- Nb3Au in Pm-3n, No. 223: HSE06 heat of formation -0.11 eV/atom
- Rb3Nb2AsSe11 in Cc: BLYP (remark: it relaxed far from the starting structure) V/N 35.9 Å3/atom; vs observed: volume 29.12 Å³/atom (diffraction)
- wurtzite AlN in P63mc, No. 186: HSEsol heat of formation -1.60 eV/atom; vs observed: formation enthalpy -76.5 kcal/mol (298 K)
- calcite CaCO3 in R-3c: r²SCAN+rVV10 compression modulus 87 GPa; vs observed: bulk modulus 76.8 GPa (calcite, isotropic polycrystalline average)
- Co2B in I4/mcm: revTPSS μ_spin(Co) 1.14 μB; vs observed: ordered moment 0.81 μB (single crystal, for Co, magnetometry)
- HT-LiCoO2, geometry: r2SCAN+U: LAK computed minimum direct band gap 2.44 eV
- rhombohedral B4C in R-3m: r2SCAN orientation-averaged Poisson's ratio 0.181, single-crystal elastic constant C12 111 GPa, single-crystal elastic constant C13 70.9 GPa, single-crystal elastic constant C66 206 GPa; vs observed: Poisson's ratio 0.1723 (polycrystal, from ultrasonic wave speeds)
- scacchite (MnCl2) in R-3m: BEEF-vdW unit cell dimension a 3.753 Å, lattice parameter c 18.398 Å; vs observed: a = 3.711, c = 17.59 Å (scacchite, rhombohedral)
- WTe2 in Pmn21, No. 31: optB86b-vdW μ_spin(W) 0.00 μB
- beta-LiAl: PBE+D3 unit cell dimension a 6.233 Å; vs observed: a = 6.36 Å (B32 (NaTl type))
- zincblende AlP: PBE (remark: of the electrons alone, at long wavelengths) refractive index (RI) 2.85, birefringence 0.000; vs observed: refractive index 3 (zincblende, 298 K)
- RbCoF3 in Pm-3m: HSE06+D3 V/N 13.8 Å3/atom